Simulation summary

Ti<sub>2</sub>Au (No. 139) | WC | calculated bandgap 0.00 eV
CdSiAsP (No. 24), 1 + 1 superlattice | HSE06 hybrid DFT | electron effective mass m* 0.29 m_e
CsKCAs<sub>2</sub> (No. 12), 2 + 2 superlattice | HSE06 hybrid DFT | formation enthalpy -0.01 eV atom⁻¹
SiP, two-dimensional structure, two layers, turned 180°, P over a hollow | HSEsol | calculated bandgap 1.58 eV
Ti<sub>3</sub>Ag<sub>3</sub>Pt<sub>2</sub> (No. 166), 2 + 2 superlattice | mBEEF (remark: doubtful: it includes the strain energy of another functional's geometry) | formation enthalpy -0.34 eV atom⁻¹
MoPd<sub>2</sub> (No. 139) | HSE06 hybrid DFT | electronic density of states near the Fermi level (within about 0.4 eV) 0.567 states/eV per atom | G<sub>Hill</sub> 96.61 GPa | Young's modulus (Voigt–Reuss–Hill average) 252.6 GPa | C<sub>11</sub> 410.1 GPa | C<sub>12</sub> 98.14 GPa | C<sub>13</sub> 155.9 GPa
YCu4In (F-43m) | r2SCAN meta-GGA | average volume per atom 15.5 A^3/atom
Sc<sub>4</sub>CuAuZnAl (No. 160), 1 + 1 superlattice | HISS | calculated bandgap 0.00 eV
1T-TiS2 (P-3m1) | M06-SX | calculated bandgap 0.82 eV; vs experiment: band gap 0.3 eV (give or take 0.1, an indirect gap, at an unstated temperature, by angle-resolved photoemission, on a nearly stoichiometric sample)
CuAgP2N4 (P2221), 2 + 2 superlattice | DD-RSH-CAM | calculated bandgap 4.37 eV
FeB-type TiSi | RPA@r2SCAN | formation enthalpy -0.69 eV atom⁻¹; vs experiment: formation enthalpy -39.2 kcal/mol (orthorhombic)
RuInSn (No. 125), 2 + 2 superlattice | MACE-MPA-0 (machine-learned potential) | G<sub>Hill</sub> 50.24 GPa | Young's modulus (Voigt–Reuss–Hill average) 128.5 GPa | Poisson's ratio (Hill) 0.279 | longitudinal acoustic velocity (polycrystalline average) 4.271 km/s | transverse elastic wave velocity in the polycrystal 2.364 km/s | Debye temperature (elastic) 286.0 K
Ni<sub>4</sub>SnBiSb<sub>2</sub> (No. 25), 1 + 1 superlattice | PET-OMat-S (machine-learned potential) | formation enthalpy -0.08 eV atom⁻¹
La<sub>4</sub>MgAgPb<sub>2</sub> (No. 123), 3 + 3 superlattice | HSE06 hybrid DFT | calculated bandgap 0.00 eV
ordered Ba<sub>0.5</sub>Sr<sub>0.5</sub>O<sub>2</sub> (No. 12), 1 + 1 superlattice | GW (G0W0@r2SCAN) (remark: doubtful: the cells may differ in a second way, such as a distortion that only some of them made, so their differences needn't come from the stated change) | calculated bandgap 4.53 eV
Ti6SnGeN2 (Amm2), 1 + 1 superlattice | OFR2 | electronic density of states near the Fermi level (within about 0.4 eV) 0.620 states/eV per atom
Nb3Sb (Pm-3n) | PBEsol+DMFT | largest long-lived d-shell local moment in the paramagnetic state 0.049 μ_B | max. instantaneous d moment 1.738 μ_B | quasi-particle mass in units of the bare band mass 1.109
ordered Ta<sub>0.5</sub>Nb<sub>0.5</sub> (No. 166) | r2SCAN meta-GGA | electronic density of states near the Fermi level (within about 0.4 eV) 0.882 states/eV per atom
MgAt2 (I-42d) | r2SCAN+SOC | formation enthalpy -0.80 eV atom⁻¹
Er<sub>2</sub>B<sub>3</sub>C<sub>2</sub> (No. 65) | r2SCAN meta-GGA | magnetic moment 0.86 μB per atom
LaAmI<sub>6</sub> (No. 174), 1 + 1 superlattice | r2SCAN meta-GGA | formation enthalpy -1.71 eV atom⁻¹
La<sub>2</sub>Ir<sub>2</sub>AlGa<sub>2</sub> (No. 8) | r2SCAN meta-GGA | a 10.75 Å | lattice constant b 4.149 Å | lattice constant c 7.354 Å | D<sub>calc</sub> 9.461 g/cc | mean NN distance 2.710 Å | cell angle beta (conventional cell) 117.5 deg
rutile NbO<sub>2</sub> | PBEsol+DMFT | largest long-lived d-shell local moment in the paramagnetic state 0.164 μ_B | max. instantaneous d moment 1.439 μ_B | quasi-particle mass in units of the bare band mass 1.175
B2 RuAl (Pm-3m) | r2SCAN meta-GGA | a 2.982 Å | D<sub>calc</sub> 8.016 g/cc | mean NN distance 2.583 Å | mean nearest-neighbour (NN) distance of ruthenium for a coordination number of 8 2.583 Å; vs experiment: a = 2.992 Å (quoted from Fleischer et al.), density 7.87 g/cm³ (CsCl type (B2), theoretical density)